DFT results

- B6 Cr2 Th1 [Immm]: r²SCAN unit cell dimension a 3.106 Å, unit-cell edge length b 6.554 Å, unit-cell parameter c 8.341 Å, volumetric mass density 7.841 g/cm3, mean NN distance 1.956 Å [measured: a = 3.158, b = 6.591, c = 8.364 Å (X-ray diffraction, on the paper's own axes)]
- cotunnite-type SnCl2 [Pnma], +4.5% biaxial strain in the (100) plane, other dimensions held: HSE06@PBE theoretical minimum direct band gap 4.175 eV [measured: unstrained SnCl2 (Pnma): band gap 3.9 eV (300 K, diffuse reflectance)]
- Ag1 Cu1 Pd1 Sn1 [Pm], +2.4% biaxial strain in the (100) plane: SevenNet-0 (machine-learned potential) atomic volume 17.0 Å³ per atom
- ScGaAl2O6 [R32], R32 order with 25% unlike pairs: SevenNet-l3i5 (machine-learned potential) E − E(R3 ordering) 8.282 meV atom⁻¹
- Al2 Ca1 O6 Zr1 [R32]: HSE06@PBE theoretical energy band gap 5.69 eV
- Ge2 Ni1 Pt1 [Pmc2<sub>1</sub>], -0.5% uniaxial strain along [100]: GGA-PBE longest center-to-vertex distance in the Pt coordination polyhedron 2.927 Å, average strain perpendicular to the loading direction 0.163 %
- Ag1 Co1 Cu1 F6 [P4<sub>2</sub>nm]: PBE+U atomic volume 13.0 Å³ per atom
- HfZrO<sub>4</sub> (HZO) [P-4m2], +1% biaxial strain in the (001) plane: GGA-PBEsol out-of-plane strain ε<sub>⊥</sub> for the (001) orientation -0.397 %
- InGa2Al2As5 [I-4m2], +1% biaxial strain in the (001) plane: SevenNet-l3i5 (machine-learned potential) energy difference ΔE with respect to the unstrained lattice 1.309 meV atom⁻¹, average in-plane stress (tensile positive) 0.843 GPa
- Cd3 F8 Sr1 [Pm-3m], at 2 GPa: PW91 theoretical energy band gap 3.50 eV
- VHfSi2 [Pmmm]: PET-MAD-S 1.6 (machine-learned potential) lowest zone-centre optic mode frequency (negative when imaginary) -140.3 cm-1
- tetragonal iron disilicide, -1.5% uniaxial strain along [100]: GGA-PBE unit-cell parameter c 5.167 Å, volumetric mass density 4.954 g/cm3, mean NN distance 2.352 Å, shortest Fe–X distance (X in the first shell) 2.373 Å, longest center-to-vertex distance in the Fe coordination polyhedron 2.373 Å, average strain perpendicular to the loading direction 0.276 % [measured: unstrained FeSi2 (tetragonal, P4/mmm): density 4.74 g/cm³ (298 K); unstrained FeSi2 (α, P4/mmm): c = 5.13 Å]